Computed values

compound; space group; case; functional; remark; result; experiment
ordered AlP₀.₂₅Sb₀.₅As₀.₂₅; #25; -; r2SCAN; without LO-TO splitting; highest-frequency Γ mode without LO–TO splitting 389 cm^-1; -
HfPtSi; #216; uniaxial [001] strain of +1%; PET-OMAD-S+D3(BJ) (machine-learned potential); -; cell volume per atom 18 Å3/atom; unstrained HfPtSi (Pnma): volume = 15.91 Å³/atom (diffraction)
Ca2BiCl; P3m1; on the lattice of Ca2SbCl; HSE06@PBE; -; calculated VBM–CBM gap 1.4 eV; -
3R-ScCuO₂; -; +2.4% uniaxial deformation along [0001], cell otherwise fixed; PBEsol; -; "average nearest-neighbor distance 1.919 Å; minimum first-shell coordination distance d_min of Sc 2.128 Å; distance from Sc to its farthest first-shell neighbor 2.128 Å"; -
Cs₂SnCdCl₆; #123; -; MACE-MPA-0 (machine-learned potential); -; "stiffness matrix element C44 9.60 GPa; Poisson's ratio (Voigt–Reuss–Hill average) 0.281; polycrystalline longitudinal sound velocity 3.332 km s⁻¹; transverse sound velocity v_t of the polycrystalline aggregate 1.838 km s⁻¹; elastic Debye temperature θ_D 190.3 K"; -
In₃BAs₃Bi; #38; -; PBEsol; -; formation enthalpy 0.2 eV/atom; -
wurtzite CdSe; P63mc; -; PBE; -; "isotropic shear modulus μ (Hill approximation) 14.65 GPa; Hill-averaged Young's modulus 39.66 GPa; stiffness matrix element C11 65.82 GPa; stiffness matrix element C12 37.77 GPa; stiffness matrix element C13 31.13 GPa"; shear modulus = 15.3 GPa, Young's modulus = 50 GPa, C11 = 74.1 GPa, C12 = 45.2 GPa (single crystal, 298 K), C13 = 39.4 GPa
Li₂Pd₃TeO₈; #166; -; SevenNet-l3i5 (machine-learned potential); -; lowest optical phonon frequency at Γ (imaginary shown as negative) -226.2 cm^-1; -
Ta2TiC3; I4/mmm; -; rSCAN; doubtful: it includes the strain energy of another functional's geometry; formation enthalpy -0.9 eV/atom; -
FeB-type YNi; -; under 5 GPa; WC; -; DOS within ~0.2 eV of E_F 0.709 states/eV per atom; -
Ge₂Sc₂Te₅; #156; -; LDA; doubtful: it includes the strain energy of another functional's geometry; energy relative to the P3̄m1 ordering with 29% unlike pairs -8.377 meV atom⁻¹; -
Sr₂AlNbO₆; #123; uniaxial [100] strain of +0.75%; PBEsol; doubtful; orientationally averaged effective hole mass (harmonic average) 1.363 m₀; -
SrAl₂HfO₆; #44; under biaxial strain of +0.8% in the (001) plane; PBE; -; "distance from Sr to its farthest first-shell neighbor 2.522 Å; out-of-plane strain normal to (001) -0.433 %"; -
wurtzite AlSb; -; [112̄0], [0001] shear strain component = +1.5%; PBE; -; "total energy per atom referenced to zero strain 0.488 meV atom⁻¹; shear stress 0.343 GPa"; -
Rh₆PbGe; #187; under biaxial strain of +1.2% in the (0001) plane; PBE; -; cell volume per atom 15 Å3/atom; -
ordered CdS₀.₇₅Se₀.₂₅; #8; under 4 GPa; GLLB-SC; -; calculated minimum vertical band gap 2.126 eV; -
rock salt SnAs; #225; -; LDA; -; "DOS within ~0.2 eV of E_F 0.309 states/eV per atom; average band velocity magnitude at E_F 15.21 10⁵ m/s"; -
WPdGe; #189; -; PW91; -; DOS within ~0.2 eV of E_F 0.700 states/eV per atom; -
PbCdS₂O₆; #6; -; MACE-MPA-0 (machine-learned potential); -; formation enthalpy -1.4 eV/atom; -
baddeleyite-type HfO₂; -; uniaxial [010] strain of +2.4%; PBE; -; effective mass of electrons 1.21 m₀; -
SiC; #194; -; PBE+D3(BJ); -; formation enthalpy 0.3 eV/atom; SiC (β, cubic, F-43m): formation enthalpy = -65.3 kJ/mol, or -0.338 eV/atom (298 K)
YTi₂S₄I; #123; -; PBE; -; formation enthalpy -1.4 eV/atom; -
SmPd₂Zn₂; #139; -; PBE; -; "ρ 8.513 g cm⁻³; average nearest-neighbor distance 2.675 Å; a 4.267 Å; c lattice constant 10.58 Å; average Zn-site bond length (5 nearest neighbors) 2.540 Å"; -
In₂NAs; #156; -; LAK; doubtful; average band velocity magnitude at E_F 3.852 10⁵ m/s; -
Heusler LiAg₂In; -; uniaxial [111] strain of +1%; PBE; -; cell volume per atom 18 Å3/atom; unstrained LiAg2In (Fm-3m): volume = 17.72 Å³/atom (diffraction)
Hf₂Zr₅N₇; #12; C2/m-ordered, unlike-pair fraction 33%; PET-OMat-S (machine-learned potential); -; cell volume per atom 12 Å3/atom; -
TaMo; Cmmm; -; PBEsol; without LO-TO splitting; highest-frequency Γ mode without LO–TO splitting 225 cm^-1; -
Ti₅Nb₃; #6; -; LDA; -; DOS within ~0.2 eV of E_F 1.231 states/eV per atom; -
NaZnVO₄; #63; -; PBE+U; -; largest on-site spin moment 0.000 μ_B; -
NaLiTa2O6; R3; -; LDA; -; calculated minimum vertical band gap 3.251 eV; -
Y₃InAlN₅; #8; -; r2SCAN; -; orientationally averaged effective hole mass (harmonic average) 0.631 m₀; -
Co₅Al₂Cu; #156; -; PET-OMat-S (machine-learned potential); -; K_0 154 GPa; -